Crystal & Symmetry & Theory & Calculated band gap [eV] & experiment \\
\hline
Zn3(BO3)2 & C2/c & HSE06 & 4.79 & - \\
cubic BaF2 & Fm-3m & HSE06 & 8.83 & band gap 10.5 eV \\
fergusonite YNbO4 & C2/c & HSE06 & 5.24 & optical gap 4.4 eV (at an unstated temperature, from Tauc plots of transmittance, on a single crystal) \\
MgZr(PO4)2·4H2O & P-1 & HSE06 & 6.47 & - \\
Bi2MgTe4 & R-3m & evGW0 & 1.33 & - \\
LaCuOS & P4/nmm & HSE06 & 2.89 & band gap 3.1 eV (298 K) \\
Ba2Sc2O5 & Ima2 & HSE06 & 4.19 & - \\
LiGeSbTe3 & P3m1 & HSE06 & 1.07 & - \\